According to PBEsol, PtCu$_3$ intermetallic (Pm-3m) (at the lattice parameters of PtNi$_3$) (remark: doubtful) has an avg. Fermi velocity v$_F$ of 5.079 10⁵ m/s.

According to LDA, a nanosheet of SbNbTe$_4$ (remark: doubtful) has a workfunction of 4.61 eV.

According to PBEsol, Ti$_3$V$_2$CN$_4$ (R-3m) has a DOS near E$_F$ (about ±0.2 eV) of 0.471 states/eV per atom.

At the Stillinger-Weber (force field) level, ordered HgSe$_{0.75}$S$_{0.25}$ (P-43m) shows a softest optical mode frequency at q = 0 (negative if unstable) of 64.20 cm-1.

At the PBEsol level, TiSiC2 (R3m) shows a directionally averaged hole effective mass (harmonic mean) of 1.381 m_e.

At the PBEsol level, PdNi$_3$In$_2$ intermetallic (P-6m2) (biaxial ε$_∥$ = -0.5%, (0001) plane) shows a cell volume per atom of 15.7 Å³/atom.

At the PBE level, the hafnium molybdenum nitride Hf$_3$Mo$_2$N$_5$ (R-3m) (remark: doubtful: it includes the strain energy of another functional's geometry) shows an E$_{form}$ of -1.08 eV per atom.

According to HSE06@PBE, Ca$_2$NCl (R-3m) (uniaxial strain ε = -1% along [0001]) has a calculated minimum vertical band gap of 3.661 eV.

At the HSE06 level, a sheet of InGaTe2 shows a calculated minimum vertical band gap of 2.014 eV.

According to MACE-MPA-0 (machine-learned potential), the barium aluminum tantalum oxide Ba$_2$AlTaO$_6$ (P4/mmm) (biaxial ε$_∥$ = +2%, (001) plane) has an energy relative to the unstrained structure of 8.759 meV atom⁻¹ and an average of the two in-plane principal stresses (tension taken as positive) of 5.108 GPa.

At the MACE-MPA-0+D3(BJ) (machine-learned potential) level, CdAgPO$_4$ (Cmcm) shows an E$_{form}$ of -1.70 eV per atom.

According to EAM (force field), hcp Au (P63/mmc) (+1% biaxial strain in the (11-20) plane, other dimensions held) has an energy relative to the unstrained structure of 3.848 meV atom⁻¹ and an average of the two in-plane principal stresses (tension taken as positive) of 3.594 GPa.

According to PBEsol, ordered Hg$_{0.2}$Mg$_{0.8}$S$_{0.6}$Se$_{0.4}$ (R3m) has a directionally averaged hole effective mass (harmonic mean) of 0.316 m_e.

At the MACE-MPA-0 (machine-learned potential) level, Ga4Al2Sb2PN3 (Pm) (+1.6% uniaxial strain along [001]) shows a cell volume per atom of 19.5 Å³/atom.

According to LDA, NaNCO (R3m) (+2.4% uniaxial strain along [0001]) has a softest optical mode frequency at q = 0 (negative if unstable) of 124.7 cm-1, a direction-averaged optical dielectric constant of 2.292, an orientationally averaged refractive index in the long-wavelength limit of 1.514 and a Δn (n$_e$ − n$_o$) of 0.263. Experimentally, unstrained NaNCO (F5_1 type, R3m) has a refractive index of 1.627 (at 589 nm, along c).

According to PBE, the lithium silver oxide LiAg$_3$O$_2$ (Ibam) (strained +3.38% in shear between [010] and [001]) has a directionally averaged hole effective mass (harmonic mean) of 0.522 m_e.

At the PBEsol+D3(BJ) level, a sheet of BiSbTe3 (-1% biaxial strain in its plane) shows an electron affinity of 3.98 eV.

According to HSE06@PBE, the lithium silver fluoride LiAgF$_2$ (R-3m) has a calculated band gap of 3.38 eV.

According to PBEsol, ordered CuCoAs$_{0.5}$Sb$_{0.5}$ (P4mm) (uniaxial strain ε = +0.75% along [110]) has a DOS near E$_F$ (about ±0.2 eV) of 0.837 states/eV per atom and a largest on-site spin moment of 0.035 μB.

According to r2SCAN, Nb$_2$Ru$_4$CuAl$_3$ intermetallic (Amm2) (biaxial ε$_∥$ = +0.8%, (010) plane) has a DOS near E$_F$ (about ±0.2 eV) of 0.469 states/eV per atom, an energy relative to the unstrained structure of 1.806 meV atom⁻¹ and an average of the two in-plane principal stresses (tension taken as positive) of 2.576 GPa.

At the r2SCAN level, wurtzite BP (remark: without LO-TO splitting) shows a maximum zone-center phonon frequency (no LO-TO splitting) of 817 cm-1. When BP (zinc blende, F-43m) is measured, the highest zone-centre phonon is 794 cm⁻¹ (300 K, Raman scattering).

According to PET-MAD-S 1.6 (machine-learned potential), SrAg4CTe (R3m) has an E$_{form}$ of 0.20 eV per atom.

At the PET-MAD-S 1.6 (machine-learned potential) level, ordered Cd$_{0.2}$Zn$_{0.8}$S (R3m) shows a bulk modulus B$_0$ of 71 GPa.

At the PBE level, the rubidium lanthanum ruthenium oxide RbLaRu$_2$O$_6$ (P4/mmm) (at the lattice parameters of KLaRu$_2$O$_6$) shows a DOS near E$_F$ (about ±0.2 eV) of 0.701 states/eV per atom, a spin polarization near E$_F$ of 11.96 % and a largest on-site spin moment of 0.310 μB.

At the PBEsol level, the magnesium mercury telluride MgHg$_2$Te$_3$ (I-4m2) (uniaxial strain ε = -1.6% along [110]) shows a mean ε$_{trans}$ of 0.667 %.

At the GLLB-SC level, TiSiO$_4$ (Cmmm) (under 5 GPa) shows a calculated band gap of 3.03 eV.

According to HSE06@PBE, CdSiO3 (R32) has a calculated minimum vertical band gap of 3.657 eV. When CdSiO3 (P21/c) is measured, the band gap is 5.1 eV (powder, 10 K, synchrotron UV-VUV luminescence excitation edge).

At the PBE+D3 level, ordered Ga$_{1.5}$Al$_{0.5}$NAs (Cmm2) (biaxial ε$_∥$ = +1%, (001) plane) shows a DOS near E$_F$ (about ±0.2 eV) of 0.118 states/eV per atom, an energy relative to the unstrained structure of 1.117 meV atom⁻¹ and an average of the two in-plane principal stresses (tension taken as positive) of 1.288 GPa.

At the PBEsol level, Sr$_3$Al$_2$Sn$_2$ intermetallic (Immm) (biaxial ε$_∥$ = +3%, (001) plane) shows an a-axis lattice constant of 4.595 Å, a cell parameter along the b axis of 5.034 Å, a lattice parameter c of 19.54 Å, a ρ of 4.073 g/cc, an average nearest-neighbor distance of 2.996 Å and a shortest bond length from Sn to its first coordination sphere of 2.747 Å. In experiments on Sr3Al2Sn2 (Immm), a = 4.465, b = 4.944, c = 19.795 Å (diffraction, on the paper's own axes).

At the EAM (force field) level, Pt2NiCu9 (P4/mmm) shows a cell volume per atom of 11.7 Å³/atom.

According to HSEsol, ordered InP$_{0.4}$As$_{0.6}$ (R3m) has a calculated band gap of 0.63 eV. As measured, InP0.4As0.6 (alloy, F-43m) has a band gap of 0.79 eV (film, 77 K, photoluminescence).

According to SCAN, WMo$_2$ intermetallic (P-3m1) (biaxial ε$_∥$ = -0.5%, (0001) plane) has a DOS near E$_F$ (about ±0.2 eV) of 0.495 states/eV per atom, an avg. Fermi velocity v$_F$ of 8.236 10⁵ m/s, an energy relative to the unstrained structure of 1.259 meV atom⁻¹ and an average of the two in-plane principal stresses (tension taken as positive) of -2.421 GPa.